* face-centered cubic Pd (111) surface, 17.9 Å film: DFT (PBEsol) vacuum work function 5.40 eV [experiment: work function = 5.55 eV ((111) face)]
* Ba2HfZrS6 (P21/c): r2SCAN meta-GGA electron effective mass 0.32 m0
* In3PSb2 (P3m1), Mg-on-In substitution (next to 1 P and 3 Sb), 1 in 12: PBE+D3(BJ) (remark: doubtful: the cell isn't fully relaxed) substitutional energy -0.02 eV
* BaMn2As2 (I4/mmm), neutral Ba vacancy, 25-atom cell: DFT (PBEsol) electronic DOS in a window of about ±0.4 eV centered on the Fermi energy 0.460 states/eV per atom, total magnetization of the cell 0.000 Bohr magnetons, maximum local spin moment 2.998 Bohr magnetons
* Cu2GaBS4 (I-4): DFT (PBEsol) calculated band gap Eg 1.83 eV
* Ga3Al2As2Sb3 (Cm), neutral Al vacancy (next to 3 As and 1 Sb), 30-atom cell: PBE+D3(BJ) calculated energy gap between occupied and unoccupied states 0.000 eV
* SnSiO4 (I41/amd): rigid-ion Morse (force field) V/N 10.7 Å³/atom
* Mg3Cd3SeTe5 (Cm): MACE-MPA-0+D3(BJ) (machine-learned potential) B0 39 GPa
* B3 AlP: HSE06@PBE calculated band gap Eg 2.35 eV [experiment: band gap = 2.5 eV (0 K)]
* ScGaO3 (C2/m): DFT (PBEsol) lowest Γ-point phonon frequency excluding acoustic modes (imaginary reported as negative) 88.56 cm-1, direction-averaged optical dielectric constant 4.179, mean long-wavelength refractive index 2.044
* Al2InGaTeSe3 (Cm), ultrathin sheet, 2 layers: PBE+D3(BJ) cleaving energy 0.29 J m⁻²
* BaS2 (C2/c): DFT (PBE) hole effective mass mh* harmonically averaged over directions 1.423 m0
* Ga4TeSe3 (P3m1), neutral H at an interstitial site, 32-atom cell, from the pure elements: PBE+D3(BJ) energy of formation 1.65 eV
* InGa2P3 (10-10) surface (P63mc), 10.2 Å film: AM05 calculated band gap Eg 1.12 eV
* dhcp Co (P63/mmc), Fe on a lattice site (site 2 of 2), 25% Fe: WC electronic DOS in a window of about ±0.4 eV centered on the Fermi energy 1.115 states/eV per atom, spin polarisation near the Fermi level -40.47 %, total magnetization of the cell 7.177 Bohr magnetons, maximum local spin moment 2.385 Bohr magnetons
* β-GaAlO3 (100) surface (C2/m), 5.9 Å film: SevenNet-l3i5 (machine-learned potential) surface energy per unit area 0.61 J m⁻²